DFT-PBEsol gives a Ca substitutional on Mg (Ca_Mg) in Mg-Ir-Ni-Ga compound MgIrNiGa (space group F4̄3m) (doped with 12.5% calcium) a density of states within about 0.4 eV of the Fermi energy of 0.403 states/eV per atom.

DFT (LDA) predicts that Hf₃Zr₂Se₆Te₄ (space group P3m1) has a density of states within about 0.4 eV of the Fermi energy of 0.257 states/eV per atom.

SCAN gives Ba2LiAg3In2Ge2 (space group Pmm2) a density of states within about 0.4 eV of the Fermi energy of 0.523 states/eV per atom.

DFT (LDA) predicts that a C substitutional on P (C_P) (site 1 of 2) in La₄SbP₂Se (space group P2/m) (site fraction 1/8) has a density of states within about 0.4 eV of the Fermi energy of 0.270 states/eV per atom.

DFT-r2SCAN gives a Fe substitutional on Co (Fe_Co) in Co-Cu-In compound CoCuIn (space group Cmcm) (site fraction 1/8) a density of states within about 0.4 eV of the Fermi energy of 0.507 states/eV per atom, a spin polarisation of the electronic states near the Fermi level of 2.59 %, a net magnetic moment of the simulation cell (spin only) of 1.02 μB and a maximum local spin moment of 2.896 μB.

r²SCAN+rVV10 gives the Ru-Cu-Sn compound RuCuSn₄ (space group Fmmm) a density of states within about 0.4 eV of the Fermi energy of 0.365 states/eV per atom.

rMS-RPBEl predicts that the Pd-Pt-Ag compound Pd₃Pt₂Ag₃ (space group Amm2) has a density of states within about 0.4 eV of the Fermi energy of 0.816 states/eV per atom.

DFT (LDA) predicts that D03 Fe₃Ge has a density of states within about 0.4 eV of the Fermi energy of 0.937 states/eV per atom, a spin polarisation of the electronic states near the Fermi level of -0.65 % and a maximum local spin moment of 2.534 μB. Experiment gives Fe3Ge (Pm-3m) an ordered moment of 2.2 μB (for Fe, magnetization and Mossbauer spectroscopy).